With r²SCAN, we obtain for Dy$_{2}$TbK$_{3}$O$_{6}$ (C2/m, #12) a ⟨V$_{Bader}$⟩(K) of 18.5 Å^3, a ⟨V$_{Bader}$⟩(Tb) of 14.3 Å^3, a ⟨V$_{Bader}$⟩(Dy) of 13.8 Å^3 and a ⟨V$_{Bader}$⟩(O) of 15.9 Å^3.
With HSE, we obtain for K$_{4}$OSe (P2$_{1}$/c, #14) a theoretical band-gap energy of 2.42 eV.
With r²SCAN, we obtain for CrAgSe$_{2}$ (R3m, #160) a Néel temperature of 84 K, a T$_{MF}$ of 224 K, a Θ$_{CW}$ of 224 K and a bandwidth of the spin-wave dispersion of 62 meV. Experimentally, it has a Curie-Weiss temperature of 75 K (from the magnetic susceptibility, on a single crystal).
Calculations on Sr4ZnFe3O12 (Im-3m) with r2SCAN+U yield a ΔE$_{f}$ of -2.15 eV per atom.
Calculations on AlPSe$_{2}$S$_{2}$ (P222, #16) with r2SCAN+rVV10 yield a bandgap pressure coefficient α$_{P}$ of -6.1 meV/GPa, a theoretical band gap volume deformation potential of 0.06 eV, a theoretical direct band gap deformation potential ∂E$_{g}$,dir/∂ln V of 0.33 eV and a bulk modulus B of 10.3 GPa.
Calculations on BiPtMg (F$\bar{4}$3m, #216) with r²SCAN yield a ⟨V$_{Bader}$⟩(Mg) of 6.6 Å^3, a ⟨V$_{Bader}$⟩(Pt) of 31.8 Å^3 and a ⟨V$_{Bader}$⟩(Bi) of 29.2 Å^3.
With r²SCAN, we obtain for Ag$_{8}$Pd (I4/mmm, #139) a mean imaginary dielectric constant ε₂ due to interband transitions at wavelengths of 800 to 2500 nm of 24.
With r²SCAN, we obtain for MgHfPdPt (F-43m) an interband part of Im ε(ω) at a photon energy of 0.5 eV of 106, an interband part of Im ε(ω) at a photon energy of 0.75 eV of 74, an interband part of Im ε(ω) at a photon energy of 1 eV of 22, an interband part of Im ε(ω) at a photon energy of 1.25 eV of 10, an interband part of Im ε(ω) at a photon energy of 1.5 eV of 6.1 and an interband part of Im ε(ω) at a photon energy of 2 eV of 5.6.